Calculated properties

compound & symmetry & system & theory & result & experimental value \\
\hline
PtLaSi & I4_1md, no. 109 & - & rev-vdW-DF2 & average volume per atom 22 A^3/atom & - \\
TaWNb2C4 & Cm, no. 8 & - & r2SCAN+SOC & average volume per atom 11 A^3/atom & - \\
CdBeSe2 & I-42d, no. 122 & - & DFT-PBEsol & formation energy per atom -0.7 eV per atom & - \\
Al2Cu2SO3 & Cm, no. 8 & - & DFT-r2SCAN & formation energy per atom -1.8 eV per atom & - \\
PbInIr2 & P4/mmm, no. 123 & on the lattice of Ir2InGa & MS-PBEl & calculated energy band gap 0.0 eV & - \\
CaSr3Br8 & I4/mmm, no. 139 & +3% uniaxial strain along [001], other dimensions held & DFT-HSE06 & lowest zone-centre optic mode frequency (negative when imaginary) -32.03 cm^-1 & - \\
K2MgGeSe4 & I-42m & +2.4% biaxial strain in the (110) plane & SevenNet-0 (machine-learned potential) & average volume per atom 29 A^3/atom & - \\
Ni4CoMn & Pmm2, no. 25 & - & DFT-PBEsol & density of states within about 0.4 eV of the Fermi energy 1.441 states/eV per atom; spin polarization around the Fermi energy -16.30 %; maximum zone-centre phonon frequency ω_max of the modelled cell 313.6 cm^-1; largest on-site spin moment 2.335 μ_B & - \\
HfSc2N & Immm, no. 71 & +1.2% biaxial strain in the (001) plane & DFT-r2SCAN & lowest zone-centre optic mode frequency (negative when imaginary) 153.7 cm^-1 & - \\
Al6InP7 & Imm2, no. 44 & - & DFT-PBEsol & average volume per atom 21 A^3/atom & - \\
HfB & Cmcm, no. 63 & - & r2SCAN-L & average volume per atom 13 A^3/atom & - \\
Ru2Ge & Fm-3m, no. 225 & - & DFT-r2SCAN & density of states within about 0.2 eV of the Fermi energy 1.268 states/eV per atom; Fermi velocity averaged over the Fermi surface 4.508 10⁵ m/s & - \\
RbKSeS & P3m1 & - & DFT-r2SCAN & lowest zone-centre optic mode frequency (negative when imaginary) 79.32 cm^-1; direction-averaged lattice contribution to the thermal conductivity at 300 K 1.050 W/(m K); κ_L (⊥ c, 300 K) 1.157 W/(m K); c-axis component of the lattice thermal conductivity tensor at 300 K 0.836 W/(m K); Tr(κ_L)/3 at 300 K with zero isotopic mass variance 1.054 W/(m K) & - \\
PtCoY2B & P4/mmm, no. 123 & +3% biaxial strain in the (110) plane & DFT-r2SCAN & density of states within about 0.2 eV of the Fermi energy 0.657 states/eV per atom; strain-induced change in total energy 20.86 meV atom⁻¹; mean in-plane stress σ_∥ (positive = tensile) 5.931 GPa & - \\
SrCsH2F & P4/mmm, no. 123 & +2% biaxial strain in the (001) plane & CHGNet 0.3.0 (machine-learned potential) & strain-induced change in total energy 2.343 meV atom⁻¹; mean in-plane stress σ_∥ (positive = tensile) 0.861 GPa & - \\
PbCo2Fe & Fm-3m, no. 225 & on the lattice of FeCo2Ge & DFT-HSE06 & lowest zone-centre optic mode frequency (negative when imaginary) 222.8 cm^-1 & - \\
SiGeC2 & Ama2, no. 40 & - & GFN1-xTB (tight binding) & density of states within about 0.4 eV of the Fermi energy 0.367 states/eV per atom; maximum zone-centre phonon frequency ω_max of the modelled cell 1136 cm^-1 & - \\
PtTe2 & Fd-3m, no. 227 & - & DFT-PBEsol & calculated energy band gap 0.0 eV & PtTe2 (1T monolayer, P-3m1): band gap 0.51 eV (monolayer, film, scanning tunneling spectroscopy) \\
Au3Ta & P4/mmm, no. 123 & - & DFT-PBEsol & ρ(300 K) 11 μΩ·cm & - \\
BeSe & P42/mnm & - & SCAN & calculated energy band gap 3.3 eV & BeSe (F-43m): band gap 4.2 eV \\
NiAu2In & P4/mmm & on the lattice of PdAu2In & HSEsol & magnetization M 0.1 μB/atom & - \\
Ga4PAs2Sb & P-42m, no. 111 & - & DFT-HSE06 & calculated energy band gap 0.9 eV & - \\
AuNiHf2 & P4mm, no. 99 & - & DFT (LDA) & density of states within about 0.2 eV of the Fermi energy 0.611 states/eV per atom; Fermi velocity averaged over the Fermi surface 3.914 10⁵ m/s & - \\
Ga2In & I4/mmm, no. 139 & - & DFT-r2SCAN & density 6.793 g/cm^3; average nearest-neighbor distance 2.951 Å; lattice constant a 3.141 Å; lattice parameter c 12.60 Å; average Ga-site bond length (12 nearest neighbors) 3.053 Å & - \\